Relaxed structures from a DFT study of interstitial Pt in RuSi (P213)

They can include metastable forms and reference structures, such as a clean host or a free molecule. Learned potentials proposed many of the starting structures, and made any amorphous part.

A periodic cell (PtRu80Si80, charge -2), relaxed in r2SCAN:
161
Lattice="4.7051 9.4102 9.4102 9.4102 -4.7051 9.4102 4.7051 9.4102 -9.4102" pbc="T T T"
Ru 6.477 8.797 -6.486
Ru 7.66 11.142 -5.166
Si 5.104 7.451 -5.122
Si 7.46 8.958 -4.265
Ru 5.259 9.988 -4.16
Si 7.504 13.742 -4.23
Ru 5.271 5.266 -4.138
Ru 4.151 7.634 -2.95
Ru 8.86 7.615 -2.91
Ru 8.874 12.328 -2.903
Si 6.64 6.644 -2.77
Si 6.659 11.343 -2.774
Si 4.251 5.094 -1.954
Si 8.981 5.101 -1.942
Si 9.015 9.824 -1.93
Si 9.001 14.544 -1.938
Ru 6.49 4.155 -1.773
Ru 6.506 8.857 -1.806
Ru 11.207 8.866 -1.757
Ru 12.197 6.446 -0.62
Ru 7.617 6.507 -0.573
Ru 7.627 11.202 -0.566
Si 5.176 2.71 -0.419
Si 5.16 7.516 -0.392
Si 9.824 7.454 -0.422
Si 9.827 12.188 -0.418
Si 7.488 4.291 0.41
Si 12.175 4.254 0.382
Si 7.483 9 0.404
Si 7.47 13.696 0.413
Ru 0.529 0.433 0.486
Si 12.168 9.066 0.482
Ru 9.973 14.692 0.548
Pt 1.693 2.999 0.63
Ru 9.935 5.226 0.558
Ru 5.308 5.291 0.584
Ru 5.282 9.968 0.562
Ru 9.959 9.978 0.572
Si 2.998 4.765 0.697
Ru 4.26 2.838 1.807
Ru 8.823 2.883 1.779
Ru 4.133 7.635 1.822
Ru 8.845 7.615 1.777
Ru 8.846 12.329 1.786
Ru 8.821 17.003 1.806
Si 6.613 1.923 1.936
Si 6.647 6.667 1.946
Ru 13.442 7.494 1.899
Si 6.651 11.344 1.939
Si 11.344 11.37 1.927
Si 11.351 16.024 1.941
Si 11.278 6.596 1.955
Si 1.652 1.694 2.399
Si 4.307 0.437 2.736
Si 13.621 5.093 2.735
Si 4.302 5.095 2.845
Si 8.97 5.086 2.762
Si 9 9.811 2.768
Si 13.723 9.784 2.75
Si 8.997 14.534 2.759
Ru 11.175 4.114 2.9
Ru 6.507 4.154 2.931
Ru 11.193 8.82 2.903
Ru 6.503 8.853 2.922
Ru 11.199 13.567 2.914
Ru 7.615 1.788 4.133
Ru 12.314 1.774 4.139
Ru 7.618 6.49 4.129
Ru 7.628 11.192 4.136
Ru 12.345 11.178 4.102
Ru 12.263 6.461 4.189
Ru 12.326 15.905 4.157
Si 5.141 2.736 4.275
Si 9.805 2.765 4.286
Si 9.826 7.434 4.263
Si 5.126 7.498 4.314
Si 14.47 7.513 4.265
Si 9.843 12.157 4.251
Si 14.524 12.185 4.291
Si 7.467 -0.407 5.103
Si 7.466 4.294 5.121
Si 12.153 4.261 5.11
Si 7.472 8.99 5.125
Si 12.197 8.981 5.099
Si 7.474 13.694 5.138
Si 12.168 13.698 5.117
Ru 9.95 0.577 5.244
Ru 9.946 5.225 5.246
Ru 10.003 9.947 5.211
Ru 5.298 0.551 5.285
Ru 5.264 5.279 5.269
Ru 5.259 9.991 5.27
Ru 14.687 9.981 5.273
Ru 14.667 14.67 5.263
Ru 8.923 12.296 6.433
Ru 8.824 -1.773 6.458
Ru 8.834 2.913 6.493
Ru 4.152 7.638 6.516
Ru 8.877 7.563 6.455
Ru 13.583 7.608 6.481
Ru 13.525 12.317 6.479
Si 6.602 -2.75 6.608
Si 11.379 1.913 6.626
Si 6.631 1.955 6.642
Si 6.667 6.614 6.631
Si 11.37 6.601 6.617
Si 6.693 11.348 6.599
Si 16.066 11.344 6.641
Si 11.338 11.352 6.622
Si 13.711 5.121 7.441
Si 9.102 9.714 7.364
Ru 11.274 -0.53 7.49
Si 9.024 0.498 7.459
Si 8.994 5.121 7.453
Ru 6.531 8.79 7.548
Si 13.705 9.81 7.455
Ru 6.494 4.171 7.607
Ru 11.196 4.153 7.586
Ru 11.256 8.801 7.582
Ru 15.913 8.841 7.618
Ru 15.872 13.508 7.612
Ru 7.82 11.011 8.662
Si 9.32 -1.633 8.764
Ru 7.565 1.853 8.842
Ru 12.387 1.92 8.823
Ru 7.643 6.494 8.844
Ru 12.352 6.478 8.835
Ru 12.326 11.18 8.823
Ru 17.023 11.186 8.851
Si 9.796 2.834 8.976
Si 5.112 7.496 8.987
Si 9.845 7.472 8.998
Si 14.542 7.461 8.992
Si 14.512 12.155 8.987
Si 7.463 4.308 9.814
Si 12.186 4.289 9.809
Si 7.474 8.945 9.777
Si 12.216 8.967 9.794
Ru 9.856 0.677 9.904
Ru 10.034 9.887 9.941
Ru 9.991 5.279 9.961
Ru 14.673 9.955 9.963
Ru 8.833 2.957 11.186
Ru 8.835 7.612 11.214
Ru 13.559 7.602 11.201
Si 16.038 11.325 11.349
Si 11.307 1.963 11.401
Si 11.351 6.639 11.352
Si 8.994 5.139 12.169
Si 13.705 5.122 12.181
Si 13.695 9.809 12.173
Ru 11.187 4.16 12.323
Ru 11.197 8.834 12.323
Ru 15.906 8.84 12.327
Ru 11.322 -0.448 12.422
Ru 12.332 1.859 13.606
Ru 12.315 6.488 13.554
Si 9.822 7.471 13.7
Si 14.525 7.469 13.681
Si 12.17 4.289 14.541
Si 13.736 5.112 16.921

A periodic cell (PtRu80Si80, charge -1, atomic moments summing to 1 μB), relaxed in r2SCAN:
161
Lattice="4.7051 9.4102 9.4102 9.4102 -4.7051 9.4102 4.7051 9.4102 -9.4102" pbc="T T T"
Ru 6.477 8.809 -6.477
Si 5.096 7.463 -5.111
Ru 7.647 11.162 -5.144
Si 7.451 8.969 -4.251
Si 7.481 13.742 -4.221
Ru 5.261 5.277 -4.128
Ru 5.25 9.988 -4.142
Ru 4.138 7.642 -2.938
Ru 8.849 7.627 -2.901
Ru 8.866 12.34 -2.887
Si 6.63 6.653 -2.758
Si 6.647 11.354 -2.758
Si 4.243 5.105 -1.945
Si 8.975 5.118 -1.931
Si 9.002 9.838 -1.925
Si 8.996 14.552 -1.925
Ru 6.48 4.165 -1.762
Ru 6.497 8.866 -1.793
Ru 11.195 8.876 -1.761
Ru 7.608 6.518 -0.561
Ru 12.191 6.456 -0.608
Ru 7.615 11.211 -0.553
Si 5.162 2.726 -0.407
Si 5.149 7.525 -0.386
Si 9.811 7.47 -0.415
Si 9.815 12.201 -0.41
Si 7.484 4.298 0.417
Si 12.165 4.267 0.397
Si 7.471 9.011 0.418
Si 7.462 13.709 0.423
Ru 0.525 0.463 0.499
Si 12.14 9.068 0.467
Pt 1.702 3.029 0.621
Ru 9.932 5.243 0.566
Ru 5.301 5.298 0.589
Ru 5.27 9.978 0.574
Ru 9.951 9.992 0.575
Ru 9.963 14.7 0.559
Si 3.005 4.785 0.7
Ru 4.242 2.845 1.827
Ru 8.824 2.902 1.791
Ru 4.127 7.641 1.828
Ru 8.839 7.628 1.787
Ru 8.838 12.339 1.795
Ru 8.822 17.022 1.811
Si 6.614 1.934 1.944
Ru 13.442 7.59 1.863
Si 6.642 11.355 1.948
Si 11.332 11.379 1.943
Si 11.345 16.033 1.949
Si 11.282 6.626 1.956
Si 6.641 6.676 1.956
Si 1.748 1.69 2.356
Si 13.64 5.115 2.739
Si 4.305 0.445 2.755
Si 8.971 5.104 2.77
Si 8.987 9.827 2.774
Si 13.694 9.824 2.785
Si 8.987 14.543 2.769
Ru 11.179 4.137 2.907
Ru 6.498 4.162 2.937
Si 4.297 5.101 2.852
Ru 11.177 8.842 2.915
Ru 6.493 8.861 2.931
Ru 11.185 13.577 2.925
Ru 7.61 1.801 4.142
Ru 12.307 1.79 4.143
Ru 7.613 6.498 4.139
Ru 7.616 11.202 4.145
Ru 12.326 11.201 4.128
Ru 12.285 6.487 4.168
Ru 12.315 15.916 4.167
Si 5.134 2.754 4.295
Si 9.805 2.779 4.29
Si 5.117 7.497 4.316
Si 9.82 7.451 4.273
Si 14.487 7.503 4.293
Si 9.827 12.171 4.264
Si 14.511 12.201 4.307
Si 7.458 -0.393 5.112
Si 7.463 4.301 5.128
Si 12.162 4.285 5.112
Si 7.465 9 5.133
Si 12.187 8.995 5.112
Si 7.467 13.708 5.144
Si 12.157 13.711 5.13
Ru 9.943 0.588 5.248
Ru 9.992 9.959 5.226
Ru 5.287 0.566 5.291
Ru 9.957 5.245 5.251
Ru 5.257 5.281 5.278
Ru 5.25 9.999 5.276
Ru 14.672 9.997 5.292
Ru 14.659 14.683 5.272
Ru 8.907 12.308 6.446
Ru 8.818 -1.767 6.458
Ru 8.835 2.927 6.5
Ru 4.14 7.641 6.516
Ru 8.869 7.574 6.467
Ru 13.571 7.616 6.491
Ru 13.518 12.335 6.495
Si 6.594 -2.74 6.614
Si 11.361 1.935 6.628
Si 6.657 6.622 6.641
Si 11.363 6.615 6.631
Si 6.681 11.358 6.609
Si 11.33 11.362 6.637
Si 6.632 1.96 6.652
Si 16.055 11.356 6.653
Si 9.095 9.724 7.375
Ru 11.257 -0.511 7.494
Si 9.015 0.499 7.461
Si 8.99 5.135 7.46
Si 13.7 5.127 7.46
Si 13.695 9.822 7.472
Ru 6.491 4.173 7.619
Ru 11.189 4.168 7.597
Ru 6.517 8.798 7.56
Ru 11.247 8.814 7.596
Ru 15.903 8.852 7.629
Ru 15.868 13.524 7.621
Ru 7.809 11.008 8.674
Si 9.337 -1.667 8.752
Ru 12.368 1.932 8.826
Ru 12.342 6.493 8.848
Ru 12.318 11.196 8.837
Ru 7.581 1.846 8.854
Ru 7.633 6.503 8.855
Ru 17.018 11.2 8.859
Si 9.793 2.846 8.997
Si 5.107 7.503 8.995
Si 9.836 7.482 9.007
Si 14.534 7.472 9.003
Si 14.507 12.169 8.997
Si 7.454 4.317 9.826
Si 12.177 4.305 9.823
Si 7.466 8.945 9.787
Si 12.209 8.984 9.809
Ru 9.874 0.687 9.969
Ru 9.98 5.289 9.975
Ru 10.028 9.904 9.955
Ru 14.667 9.971 9.975
Ru 8.82 2.973 11.206
Ru 8.829 7.624 11.223
Ru 13.553 7.617 11.21
Si 11.299 1.991 11.414
Si 11.346 6.652 11.358
Si 16.035 11.345 11.354
Si 13.695 5.13 12.191
Si 8.987 5.151 12.186
Si 13.691 9.823 12.183
Ru 11.184 4.17 12.338
Ru 11.193 8.845 12.333
Ru 15.902 8.852 12.335
Ru 11.251 -0.461 12.428
Ru 12.321 1.844 13.602
Ru 12.307 6.499 13.561
Si 9.811 7.483 13.708
Si 14.52 7.477 13.683
Si 12.163 4.303 14.551
Si 13.721 5.118 16.92

A periodic cell (PtRu80Si80, charge +1, atomic moments summing to 1 μB), relaxed in r2SCAN with forces of up to 0.11 eV/Å left:
161
Lattice="4.7051 9.4102 9.4102 9.4102 -4.7051 9.4102 4.7051 9.4102 -9.4102" pbc="T T T"
Ru 6.497 8.804 -6.476
Si 5.108 7.464 -5.113
Si 7.469 8.967 -4.253
Si 7.474 13.723 -4.248
Ru 5.276 5.28 -4.143
Ru 5.263 9.978 -4.143
Ru 4.151 7.639 -2.932
Ru 8.874 7.623 -2.902
Ru 8.868 12.338 -2.896
Si 6.651 6.651 -2.768
Si 6.653 11.35 -2.76
Si 4.272 5.126 -1.97
Si 8.991 5.117 -1.942
Si 9.02 9.833 -1.92
Si 8.998 14.551 -1.943
Ru 6.493 4.162 -1.783
Ru 6.512 8.862 -1.799
Ru 11.229 8.868 -1.752
Ru 12.224 6.43 -0.609
Ru 7.62 6.511 -0.569
Ru 7.623 11.211 -0.561
Si 5.193 2.722 -0.418
Si 5.162 7.519 -0.396
Si 9.821 7.466 -0.422
Si 9.817 12.212 -0.417
Si 12.174 4.248 0.393
Si 7.494 4.295 0.402
Si 7.478 9.009 0.414
Si 7.47 13.712 0.415
Ru 0.531 0.444 0.52
Pt 1.579 2.993 0.549
Si 3.03 4.638 0.468
Si 12.119 9.103 0.519
Ru 9.947 5.242 0.551
Ru 5.304 5.286 0.563
Ru 5.28 9.978 0.567
Ru 9.946 9.999 0.571
Ru 9.973 14.701 0.553
Ru 4.182 2.847 1.794
Ru 8.833 2.908 1.783
Ru 4.15 7.639 1.81
Ru 8.849 7.623 1.78
Ru 8.844 12.345 1.79
Ru 8.833 17.017 1.811
Si 6.628 1.932 1.936
Si 6.646 6.672 1.944
Ru 13.448 7.575 1.869
Si 6.649 11.359 1.939
Si 11.329 11.388 1.943
Si 11.359 16.029 1.946
Si 11.279 6.619 1.959
Si 1.819 1.679 2.3
Si 4.319 0.423 2.76
Si 4.282 5.091 2.789
Si 8.978 5.107 2.758
Si 13.665 5.1 2.77
Si 8.986 9.827 2.771
Si 13.69 9.841 2.784
Si 8.995 14.547 2.763
Ru 6.486 4.15 2.91
Ru 11.189 4.142 2.9
Ru 6.501 8.86 2.926
Ru 11.186 8.85 2.914
Ru 11.193 13.579 2.919
Ru 7.614 1.806 4.133
Ru 12.318 1.795 4.139
Ru 7.615 6.491 4.127
Ru 7.617 11.206 4.139
Ru 12.324 11.207 4.129
Ru 2.96 1.756 4.246
Ru 12.294 6.492 4.164
Ru 12.334 15.913 4.162
Si 5.144 2.762 4.297
Si 9.81 2.789 4.277
Si 5.116 7.481 4.288
Si 9.82 7.454 4.268
Si 14.496 7.478 4.307
Si 9.829 12.176 4.26
Si 14.521 12.191 4.293
Si 7.47 -0.392 5.098
Si 7.463 4.298 5.107
Si 12.17 4.284 5.11
Si 7.471 9.002 5.126
Si 12.192 8.999 5.114
Si 7.476 13.715 5.129
Si 12.173 13.709 5.12
Ru 9.957 0.599 5.232
Ru 9.965 5.25 5.244
Ru 9.992 9.964 5.223
Ru 5.296 0.564 5.295
Ru 5.261 5.273 5.258
Ru 5.26 9.998 5.273
Ru 14.677 9.989 5.283
Ru 14.674 14.675 5.261
Ru 8.835 -1.764 6.43
Ru 8.9 12.321 6.443
Ru 8.839 2.938 6.49
Ru 4.144 7.628 6.488
Ru 8.866 7.579 6.46
Ru 13.572 7.615 6.493
Ru 13.534 12.334 6.486
Si 6.614 -2.754 6.609
Si 6.633 1.972 6.645
Si 11.372 1.95 6.614
Si 6.654 6.624 6.629
Si 11.362 6.619 6.63
Si 16.059 11.347 6.64
Si 6.678 11.366 6.617
Si 11.341 11.358 6.628
Si 8.998 0.554 7.402
Si 9.088 9.729 7.37
Ru 11.264 -0.479 7.501
Si 8.995 5.143 7.452
Si 13.712 5.126 7.464
Si 13.706 9.821 7.467
Ru 6.491 4.18 7.608
Ru 11.195 4.169 7.591
Ru 6.513 8.809 7.566
Ru 11.245 8.818 7.596
Ru 15.912 8.851 7.62
Ru 15.883 13.521 7.607
Si 9.213 -1.503 8.707
Ru 7.834 11.027 8.696
Ru 12.37 1.924 8.83
Ru 7.636 6.508 8.848
Ru 12.346 6.493 8.845
Ru 12.329 11.199 8.829
Ru 17.029 11.2 8.848
Ru 7.583 1.857 8.851
Si 9.793 2.862 8.992
Si 5.112 7.498 8.991
Si 9.842 7.479 8.999
Si 14.542 7.473 8.995
Si 14.52 12.168 8.988
Si 7.462 4.319 9.82
Si 12.182 4.307 9.82
Si 7.483 8.949 9.788
Si 12.217 8.985 9.805
Ru 9.874 0.689 9.945
Ru 9.984 5.284 9.969
Ru 10.038 9.915 9.959
Ru 14.676 9.973 9.967
Ru 8.826 2.964 11.204
Ru 8.843 7.619 11.215
Ru 13.564 7.618 11.201
Si 11.357 6.649 11.348
Si 16.042 11.346 11.349
Si 11.34 1.968 11.363
Si 9.004 5.142 12.184
Si 13.706 5.127 12.181
Si 13.698 9.827 12.171
Ru 11.2 4.15 12.326
Ru 11.207 8.843 12.329
Ru 15.909 8.86 12.325
Ru 11.19 -0.532 12.4
Ru 12.318 6.49 13.547
Ru 12.322 1.802 13.557
Si 9.829 7.476 13.703
Si 14.535 7.47 13.659
Si 12.174 4.294 14.534
Si 13.723 5.104 16.906

A periodic cell (PtRu36Si36, charge +2), relaxed in r2SCAN with forces of up to 0.20 eV/Å left:
73
Lattice="0 -4.7051 -9.4102 -9.4102 0 4.7051 -4.7051 9.4102 0" pbc="T T T"
Ru -5.237 2.924 -7.654
Si -2.769 -2.731 -7.486
Si -2.888 1.958 -7.446
Si -5.109 0.407 -6.692
Si -5.168 5.197 -6.729
Si -5.163 -4.251 -6.649
Ru -7.595 4.165 -6.573
Ru -7.645 -0.533 -6.514
Ru -2.923 -0.509 -6.511
Si -9.306 2.706 -5.466
Ru -6.411 1.733 -5.354
Ru -1.756 -2.749 -5.273
Ru -11.351 1.788 -5.295
Ru -6.559 -2.848 -5.249
Si -9.033 -1.893 -5.141
Si -4.369 -1.758 -5.11
Si -4.267 2.766 -5.104
Si -6.253 4.517 -4.548
Si -11.398 -0.41 -4.303
Si -6.673 -0.389 -4.305
Si -1.955 -0.392 -4.275
Si -11.413 4.318 -4.259
Ru -8.872 -4.092 -4.157
Ru -8.897 0.597 -4.19
Ru -4.151 0.58 -4.115
Ru -4.123 5.292 -4.143
Pt -9.033 5.5 -4.099
Ru -7.857 3.197 -3.954
Ru -9.99 -1.735 -2.948
Ru -5.335 -1.69 -2.857
Ru -10.132 2.87 -2.853
Ru -5.3 2.906 -2.851
Ru -5.27 7.636 -2.859
Si -7.514 -2.731 -2.761
Si -7.451 6.664 -2.756
Si -2.811 1.947 -2.732
Si -7.509 1.693 -2.436
Si -9.899 0.445 -1.932
Si -5.092 0.469 -1.882
Si -5.151 5.134 -1.916
Ru -7.67 -0.545 -1.774
Ru -2.912 -0.55 -1.78
Ru -2.952 4.146 -1.794
Ru -12.366 4.2 -1.772
Si -9.896 5.103 -1.845
Ru -7.64 4.164 -1.616
Ru -11.25 6.534 -0.555
Ru -11.258 1.829 -0.519
Ru -1.823 1.806 -0.546
Ru -6.55 6.522 -0.537
Si -8.999 -1.874 -0.363
Ru -6.493 1.766 -0.435
Si -9.064 2.783 -0.37
Si -4.301 2.776 -0.388
Si -9.031 7.499 -0.432
Si -4.334 7.492 -0.437
Si -6.721 -0.41 0.449
Si -11.361 4.308 0.426
Si -6.658 9.012 0.434
Si -6.655 4.339 0.52
Ru -4.195 5.252 0.54
Ru -8.904 0.585 0.591
Ru -4.147 0.578 0.582
Ru -8.906 5.308 0.596
Ru -10.031 7.641 1.746
Ru -10.011 2.915 1.814
Ru -5.272 2.905 1.828
Si -12.248 6.703 1.934
Si -7.444 6.661 1.889
Si -7.507 1.966 1.955
Si -9.852 0.442 2.792
Si -9.896 5.091 2.783
Ru -12.338 8.913 2.928

A periodic cell (PtRu36Si36, charge +2), relaxed in r2SCAN with forces of up to 0.30 eV/Å left:
73
Lattice="0 -4.7051 -9.4102 -9.4102 0 4.7051 -4.7051 9.4102 0" pbc="T T T"
Ru -5.34 2.903 -7.594
Si -2.81 -2.811 -7.457
Si -2.815 1.881 -7.485
Si -5.181 -4.348 -6.592
Si -5.189 5.082 -6.6
Ru -2.945 -0.592 -6.47
Si -5.164 0.35 -6.549
Ru -7.681 4.107 -6.465
Ru -7.54 -0.632 -6.407
Ru -6.517 -2.963 -5.173
Ru -1.861 -2.935 -5.249
Ru -11.316 1.741 -5.158
Ru -6.531 1.772 -5.227
Si -9.021 -1.992 -5.094
Si -4.313 -1.983 -5.095
Si -4.35 2.771 -5.097
Si -9.043 2.756 -5.048
Si -1.984 -0.478 -4.266
Si -6.655 4.261 -4.293
Si -6.623 -0.434 -4.215
Si -11.409 4.223 -4.234
Ru -4.205 5.257 -4.203
Ru -8.906 -4.167 -4.106
Si -11.398 -0.404 -4.122
Ru -8.85 0.505 -4.075
Ru -4.153 0.56 -4.121
Ru -8.864 5.226 -4.12
Ru -10.002 -1.833 -2.886
Ru -5.247 -1.826 -2.879
Ru -9.983 2.874 -2.854
Ru -5.315 2.873 -2.894
Ru -5.323 7.587 -2.871
Si -7.489 -2.804 -2.782
Si -2.747 1.966 -2.764
Si -7.492 1.918 -2.75
Si -7.527 6.642 -2.748
Si -9.789 5.131 -1.973
Si -5.278 5.132 -1.993
Si -9.82 0.343 -1.879
Si -5.13 0.397 -1.923
Ru -12.402 4.074 -1.864
Ru -7.603 -0.628 -1.776
Ru -2.917 -0.548 -1.771
Ru -7.61 4.123 -1.766
Pt -3.229 4.022 -1.462
Ru -11.213 6.435 -0.591
Ru -11.237 1.698 -0.55
Ru -6.55 1.723 -0.531
Ru -1.819 1.761 -0.521
Ru -6.542 6.495 -0.539
Si -9.078 -1.95 -0.432
Si -8.928 2.628 -0.439
Si -8.991 7.471 -0.423
Si -4.319 7.455 -0.342
Si -4.437 2.601 -0.247
Si -11.051 3.962 -0.088
Si -6.637 -0.467 0.42
Si -6.665 8.987 0.438
Ru -8.864 0.463 0.537
Si -6.614 4.248 0.45
Ru -4.191 0.465 0.606
Ru -8.809 5.2 0.564
Ru -4.292 5.231 0.686
Ru -11.157 5.167 1.697
Ru -9.825 2.799 1.81
Ru -9.975 7.535 1.808
Ru -5.316 2.803 1.883
Si -7.472 6.627 1.947
Si -12.439 6.941 1.911
Si -7.521 1.855 2.01
Si -9.867 0.441 2.769
Ru -12.374 8.927 2.974
Si -9.457 5.261 3.062

A periodic cell (PtRu80Si80), relaxed in r2SCAN with forces of up to 0.12 eV/Å left:
161
Lattice="4.7051 9.4102 9.4102 9.4102 -4.7051 9.4102 4.7051 9.4102 -9.4102" pbc="T T T"
Ru 6.431 8.862 -6.536
Ru 7.596 11.272 -5.183
Si 5.104 7.453 -5.123
Si 7.471 13.7 -4.28
Ru 5.256 5.255 -4.141
Ru 5.159 10.003 -4.106
Si 7.171 8.975 -4.015
Ru 4.137 7.601 -2.919
Si 6.671 6.618 -2.767
Ru 8.896 7.603 -2.797
Si 6.642 11.388 -2.771
Ru 8.854 12.404 -2.848
Si 4.286 5.12 -1.942
Si 9.016 5.128 -1.906
Si 9.041 9.83 -1.851
Si 9.014 14.578 -1.929
Ru 6.497 4.143 -1.8
Ru 6.475 8.843 -1.749
Ru 11.267 8.881 -1.735
Ru 2.891 1.79 -0.571
Ru 12.327 6.504 -0.571
Ru 7.597 11.196 -0.558
Si 5.097 2.805 -0.451
Ru 7.598 6.481 -0.546
Si 5.103 7.452 -0.411
Si 9.825 7.473 -0.439
Si 9.81 12.198 -0.417
Si 2.752 4.292 0.394
Si 7.464 4.279 0.412
Si 12.174 4.308 0.422
Si 7.467 9.002 0.44
Si 12.184 9.02 0.446
Si 7.463 13.709 0.425
Ru 0.542 0.569 0.551
Ru 5.262 5.26 0.551
Ru 9.972 5.281 0.566
Ru 5.258 9.959 0.563
Ru 9.97 9.993 0.565
Ru 9.973 14.685 0.574
Ru 8.848 2.932 1.793
Ru 4.123 2.952 1.781
Ru 4.142 7.609 1.792
Ru 8.856 7.629 1.782
Ru 13.547 7.626 1.792
Ru 8.829 12.322 1.782
Ru 8.832 17.037 1.782
Si 6.654 6.637 1.925
Si 11.341 6.664 1.929
Si 11.351 11.344 1.944
Si 6.631 11.354 1.937
Si 11.311 16.051 1.929
Si 6.668 1.906 1.961
Si 1.869 1.964 1.97
Si 4.027 0.658 2.315
Si 4.299 5.146 2.767
Si 9.003 5.125 2.765
Si 13.655 5.127 2.754
Si 8.992 9.835 2.761
Si 13.7 9.831 2.769
Si 8.977 14.518 2.764
Ru 6.482 4.143 2.9
Ru 11.206 4.16 2.92
Ru 6.502 8.839 2.912
Ru 11.197 8.869 2.912
Ru 11.173 13.521 2.917
Pt 4.186 -0.694 4.039
Ru 12.323 1.793 4.143
Ru 7.63 6.493 4.132
Ru 12.311 6.528 4.135
Ru 7.609 11.201 4.142
Ru 12.28 15.808 4.118
Ru 7.667 1.865 4.176
Ru 12.33 11.2 4.151
Si 5.117 2.833 4.34
Si 9.857 2.782 4.303
Si 5.126 7.471 4.292
Si 9.824 7.482 4.279
Si 14.524 7.504 4.307
Si 9.802 12.177 4.293
Si 14.538 12.174 4.301
Si 7.487 -0.365 5.115
Si 7.485 4.292 5.111
Si 12.176 4.307 5.122
Si 7.471 8.998 5.111
Si 12.172 9.01 5.119
Si 12.154 13.649 5.127
Si 7.465 13.709 5.123
Ru 9.975 0.572 5.279
Ru 5.284 5.278 5.26
Ru 9.984 5.286 5.271
Ru 5.269 9.955 5.268
Ru 9.969 9.987 5.262
Ru 14.688 9.983 5.266
Ru 14.726 14.58 5.318
Ru 5.409 0.779 5.491
Ru 8.842 -1.799 6.467
Ru 8.908 2.955 6.519
Ru 4.15 7.61 6.502
Ru 8.851 7.634 6.479
Ru 13.547 7.652 6.496
Ru 8.834 12.328 6.496
Ru 13.559 12.319 6.512
Si 11.35 1.945 6.647
Si 6.654 6.651 6.628
Si 11.361 6.662 6.629
Si 6.632 11.349 6.64
Si 11.356 11.343 6.646
Si 6.615 -2.731 6.651
Si 6.761 2.047 6.737
Si 16.053 11.349 6.66
Si 8.987 0.411 7.474
Si 9.029 5.142 7.474
Si 13.668 5.099 7.504
Si 9 9.837 7.458
Si 13.711 9.846 7.469
Ru 11.185 -0.559 7.617
Ru 6.507 4.188 7.64
Ru 11.237 4.156 7.62
Ru 6.483 8.851 7.603
Ru 11.22 8.861 7.606
Ru 15.896 8.868 7.637
Ru 15.913 13.543 7.651
Ru 12.321 1.788 8.848
Ru 7.624 6.499 8.816
Ru 12.328 6.515 8.838
Ru 12.348 11.216 8.841
Ru 7.655 1.817 8.892
Si 9.831 7.462 8.931
Ru 17.03 11.201 8.858
Si 9.813 -1.934 8.988
Si 9.858 2.772 8.999
Si 5.111 7.47 8.989
Si 14.541 7.465 8.977
Si 14.539 12.181 9.012
Si 7.472 4.297 9.828
Si 12.19 4.293 9.825
Si 7.425 8.965 9.769
Si 12.211 9.035 9.839
Ru 9.978 5.249 9.937
Ru 9.995 10.021 9.858
Ru 9.981 0.565 9.98
Ru 14.683 9.985 9.989
Ru 8.826 7.54 11.094
Ru 8.854 2.901 11.208
Si 11.422 6.667 11.229
Ru 13.608 7.601 11.17
Si 11.347 1.943 11.356
Si 16.051 11.361 11.352
Si 8.929 5.057 12.105
Si 13.721 5.095 12.166
Ru 11.372 8.907 12.242
Si 13.686 9.832 12.182
Ru 11.191 -0.548 12.324
Ru 11.188 4.15 12.313
Ru 15.904 8.864 12.331
Si 10.109 6.914 13.302
Ru 12.389 6.474 13.528
Ru 12.329 1.793 13.557
Si 14.567 7.473 13.704
Si 12.21 4.254 14.519
Si 13.687 5.12 16.876
